1. AgSe3 (Im-3m): PET-OMAD-S (machine-learned potential) volume 20.4 Å³ per atom
2. In4AlSb5 (Cm), (010) surface, 9.1 Å film: DFT (r2SCAN) electron affinity 3.79 eV
3. orthorhombic MgNiF4 (Cmmm): MACE-MPA-0 (machine-learned potential) (remark: without LO-TO splitting) highest zone-center phonon 501 cm⁻¹
4. monoclinic InTe (indium(II) telluride) (C2/m): PBE+D3(BJ) (remark: doubtful: so small a gap may close between the k-points) computed band gap 0.05 eV; vs observed: InTe (I4/mcm): band gap 0.22 eV (polycrystal, optical absorption)
5. rhombohedral Zn3InAlO6 (R3m), neutral O-site vacancy (V_O) (site 6 of 6), relative to the pure elements, supercell of 33 atoms: MACE-MPA-0+D3(BJ) (machine-learned potential) formation energy 4.77 eV
6. monoclinic B3N2P(010) slab (Cm), film thickness 4.0 Å: DFT (PBE) surface energy 2.03 J/m²
7. rhombohedral In5P2AsSb2(11-20) slab (R3m), film thickness 4.4 Å: r²SCAN+rVV10 (remark: doubtful: it includes the strain energy of another functional's geometry) surface energy 0.50 J/m²
8. orthorhombic PtNiSi2(100) slab (Pmn21), film thickness 7.0 Å: PET-OMat-S (machine-learned potential) surface energy 1.50 J/m²